First-principles data

When 1T-platinum(IV) selenide (P-3m1, No. 164) (uniaxial strain ∥ [11-20]: -0.5%) is calculated with rev-vdW-DF2, the mean atomic volume is 21 Å^3/atom. In experiments on unstrained PtSe2 (P-3m1), the volume is 20.18 Å³/atom (diffraction).

When MoCuAl2 (P4/mmm, No. 123) is calculated with PET-MAD-S 1.6 (machine-learned potential), the mean atomic volume is 14 Å^3/atom.

We ran PET-OMAD-S (machine-learned potential) on La2Pd4GaAl3 (P-4m2, No. 115) (uniaxial strain ∥ [001]: -2.4%) and found that its mean atomic volume is 19 Å^3/atom.

We ran DFT-r2SCAN on YAg2Ga2 (I4/mmm, No. 139) and found that its mean atomic volume is 20 Å^3/atom.

When Co3Pt2Cu (C2/m, No. 12) is calculated with SevenNet-0 (machine-learned potential), the mean atomic volume is 13 Å^3/atom.

When Ba2CuAg3O4 (C2/m, No. 12) is calculated with DFT-r2SCAN, the mean atomic volume is 18 Å^3/atom.

We ran DFT-PBEsol on NaInCr2O8 (C2/m) and found that its mean atomic volume is 14 Å^3/atom.

When LaCuF6 (R-3) is calculated with DFT-r2SCAN, the mean atomic volume is 14 Å^3/atom.